Li4RhAg3 (space group No. 166) was studied in DFT (r2SCAN), where its energy of formation equals -0.11 eV/atom. Ti6In2O (space group No. 225) was studied in MACE-MPA-0 (machine-learned potential), where its volume equals 16.3 Å³/atom. Within v2-sregTM, Ti2GeN (space group P63/mmc) is found to have a density of states within about 0.2 eV of the Fermi level of 0.527 states/eV per atom. Ni5Ge (space group No. 12) was studied in MACE-MPA-0 (machine-learned potential), where its volume equals 11.2 Å³/atom. Within vdW-DF3-opt2, Ba2BiH (space group No. 129) is found to have a bulk modulus of 31 GPa. Within r2SCAN+rVV10, V2Mn4GeSi (space group No. 123) (P4/mmm chemical order, 100% hetero-pairs) (remark: doubtful) is found to have a density of states within about 0.4 eV of the Fermi level of 0.484 states/eV per atom, a spin polarisation near the Fermi level of -94.39 % and a largest spin moment on one atom of 0.926 μB. GaAl3BSb5 (space group No. 160) was studied in PET-MAD-S 1.6 (machine-learned potential), where its lowest optical phonon at the zone centre (negative if imaginary) equals 37.69 cm⁻¹. Within SevenNet-0 (machine-learned potential), Pb3SnSeSTe2 (space group No. 6) (Pm chemical order, 20% hetero-pairs) is found to have an energy relative to the Pm order with 40% unlike pairs of -1.976 meV/atom. CS14 (space group R-3m) (at 1 GPa) was studied in DFT (LDA), where its mean electron mass equals 0.55 m_e. Within DFT (r2SCAN), MgGe2 (space group R-3m) is found to have an energy of formation of -0.05 eV/atom. Within DFT (r2SCAN), Ba3ZrTiRuO9 (space group Amm2) (on the lattice of Sr3ZrTiRuO9) is found to have a mean distance to the nearest neighbour of 2.128 Å and a mean distance from the Ba site to its first shell of neighbours of 2.823 Å. In experiments on ZrB12 (Fm-3m), a = 7.402 Å (cubic UB12-type, single crystal, 293 K, single-crystal XRD) and the density is 3.7 g/cm³ (UB12 type, theoretical, from lattice). Within DFT (r2SCAN), ZrB12 (space group No. 225) is found to have a lattice constant a of 7.392 Å, a density of 3.634 g/cm³ and a mean distance to the nearest neighbour of 1.762 Å. When unstrained ZnSnO3 (R3c) is measured, the band gap is 3.4 eV. Within PBE0, LN-type ZnSnO3 ((11-20) biaxial strain, ε = +1.5%) is found to have a calculated smallest direct gap of 3.647 eV. Within DFT (LDA), RbKCo4Te4 (space group No. 12) (treated as non-magnetic) is found to have a density of states within about 0.2 eV of the Fermi level of 1.048 states/eV per atom. Within MACE-MPA-0 (machine-learned potential), Fe4As3PSe4 (space group P-1) (P-1 order with 50% unlike pairs) is found to have a bulk modulus of 130 GPa. Within MACE-MPA-0+D3(BJ) (machine-learned potential), Mg2LiAlSe4 (space group No. 121) is found to have a volume of 24.3 Å³/atom. ordered Zn0.6Hg0.4Se (space group No. 160) was studied in DFT (PBEsol), where its volume equals 24.9 Å³/atom. Na3ClBr2 (space group No. 164) was studied in SCAN, where its calculated band gap equals 5.03 eV. HfTi3C2N2 (space group No. 47) ((001) biaxial strain, ε = +1%) was studied in DFT (r2SCAN), where its longest distance from C to its first shell of neighbours equals 2.239 Å and its strain normal to the (001) plane equals -0.536 %. UCo2Ni2In (space group No. 20) was studied in DFT (PBEsol), where its energy of formation equals -0.16 eV/atom. Within DFT (PBEsol), NiPd3InBi (space group P3m1) (on the lattice of NiCu3InBi) is found to have a calculated band gap of 0.00 eV. Ir3NiSi2 (space group No. 115) was studied in r2SCAN-L, where its density of states within about 0.4 eV of the Fermi level equals 0.599 states/eV per atom. Sc2Zn2O5 (space group No. 164) was studied in AM05 (remark: doubtful: it includes the strain energy of another functional's geometry), where its energy of formation equals -2.55 eV/atom. Within PET-OMat-S (machine-learned potential), Ti3Pt2NiSi3 (space group No. 44) (remark: without LO-TO splitting) is found to have a top optical phonon of 376 cm-1. Hf3Ta2C3N2 (space group No. 139) was studied in DFT (PBEsol), where its bulk modulus equals 295 GPa. Sc2AlNbO7 (space group No. 8) was studied in DFT (PBEsol), where its median energy of the optical transitions equals 7.829 eV. Within DFT (LDA), Ni7Sb (space group No. 225) is found to have a net moment of 0.21 μB/atom. In the lab, unstrained BeO (bromellite (wurtzite type), P63mc) shows a refractive index of 1.719 (at 589 nm). In the lab, unstrained BeO (wurtzite, P63mc) shows an exciton binding energy of 175 meV, or 0.175 eV. β-BeO (-3% strain along [100], no Poisson relaxation) was studied in HSE06+BSE, where its binding energy of the lowest direct exciton equals 0.695 eV, its energy of the lowest bright exciton equals 8.751 eV and its refractive index at 589 nm with excitons equals 1.752. SnSi8C (space group No. 160) ([11-20] axis strained uniaxially by -1.6%) was studied in DFT (r2SCAN), where its lattice constant a equals 3.785 Å, its lattice constant c equals 47.10 Å, its density equals 3.063 g/cm³, its mean distance to the nearest neighbour equals 2.243 Å, its shortest distance from Sn to its first shell of neighbours equals 2.478 Å and its longest distance from Sn to its first shell of neighbours equals 2.580 Å. Within DFT (LDA), Mn2Au10AlIn (space group I4/mmm) (spins alternating (101) planes) is found to have a net moment of 0.00 μB/atom. La3TaSe7 (space group Cmcm) was studied in DFT (PBEsol), where its energy of formation equals -1.54 eV/atom. Within DFT (r2SCAN), CoPdAu2Sn4 (space group No. 12) is found to have a volume of 20.3 Å³/atom.